First-principles data

1. AlCoLa (P2₁/c): r²SCAN lattice constant a 6.117 angstrom, b 6.096 angstrom, c lattice constant 8.738 angstrom, density ρ 5.910 g/cm3, average nearest-neighbour interatomic distance 2.397 angstrom, β (conventional cell) 129.2 °
2. Co₄V₄SiGe₃ (P4̄3m): WC (remark: doubtful) harmonic average of the effective mass of holes over crystal directions 1.401 mₑ
3. Ga₂AgPtSr (Cmme): SCAN+rVV10 electronic density of states near the Fermi level (within about 0.4 eV) 0.488 states/eV per atom
4. BiPd₆Ca (P4/mmm), Ti incorporated on the Ca sublattice, site fraction 1/4: HSE (remark: doubtful) substitutional energy -0.34 eV
5. SnGe₅SeTe₅ (P1), Ga incorporated on the Ge sublattice (site 4 of 5), site fraction 1/10: HSE substitutional energy -0.21 eV
6. Al₃Ga₂Mg₂(001) (C2/m), d_slab = 13.3 Å: GGA-PBEsol vacuum work function 4.18 eV
7. Hf3TiS4Se4 (Pm), sheet, 1 layer: HSE06+D3 computed direct gap E_g,dir 1.120 eV
8. GaPd₂Ba(010) (Pmmn), d_slab = 13.9 Å: GGA-PBEsol electronic density of states near the Fermi level (within about 0.2 eV) 0.470 states/eV per atom
9. Bi₂Ba₅P (P1̄): GGA-PBEsol electronic density of states near the Fermi level (within about 0.4 eV) 0.620 states/eV per atom
10. MgMn2P2O8F2 (P1), neutral P vacancy (site 2 of 2), 30-atom cell: GGA-PBEsol (remark: doubtful: the cell isn't fully relaxed) net spin magnetic moment per cell 13 μ_B, maximum site-projected spin moment 3.197 μ_B
11. AgSn (P6₃/mmc): r2SCAN+SOC mean atomic volume 23.1 A^3/atom
12. AgCoRuNb (Pmmm): TM electronic density of states near the Fermi level (within about 0.4 eV) 0.602 states/eV per atom, degree of spin polarisation around E_F -36.88 %, maximum site-projected spin moment 1.126 μ_B
13. SnNi₃Pt₄(100) (I4/mmm), d_slab = 9.7 Å: AM05 net magnetization 0.23 μB per atom
14. CdAg₂SiS₂Se₂ (Fmm2): HSE mean atomic volume 24.2 A^3/atom
15. CdClI (P2₁/m), isolated sheet, 3-layer stack: HISS CBM depth below vacuum 3.32 eV
16. SnLaMg (I4/mmm), neutral O interstitial, 30-site supercell: HSE (remark: doubtful: the average over energy may be far from the value at the Fermi level itself, and can even change the other way) electronic density of states near the Fermi level (within about 0.4 eV) 0.355 states/eV per atom
17. NaMg2InSe4 (I-42m): GGA-PBEsol CBM effective mass 0.20 mₑ
18. Nb5B2As (Fmmm): rev-vdW-DF2 electronic density of states near the Fermi level (within about 0.4 eV) 0.322 states/eV per atom
19. pyrite-type SnO2 (Pa-3), Mo substituting for Sn, 25% Mo: DD-RSH-CAM (remark: doubtful) computed widest gap in the density of states around E_F 2.690 eV, computed energy gap between occupied and unoccupied states 2.690 eV; vs measured: undoped SnO2 (rutile, P42/mnm): band gap 3.8 eV (powder, UV-vis-NIR diffuse reflectance)
20. Sc₈TeSe₃ (Amm2): rMS-RPBEl (remark: doubtful: it includes the strain energy of another functional's geometry) formation energy referenced to the I4/mmm phases of Sc₂Te and Sc₂Se 13.59 meV atom⁻¹
21. CoCu2Al4 (C2/m): r²SCAN mean atomic volume 13.2 A^3/atom
22. Y₄O (Pm3̄m), Cl incorporated on the O sublattice, site fraction 1/8: GGA-PBEsol electronic density of states near the Fermi level (within about 0.4 eV) 1.131 states/eV per atom
23. Nb₂Ta₆Ti(112̄0) (P3̄m1), d_slab = 9.2 Å: GGA-PBEsol vacuum work function 4.81 eV
24. ZnLiNaO₂(100) (C2/m), d_slab = 15.8 Å: SCAN+rVV10 CBM depth below vacuum 1.98 eV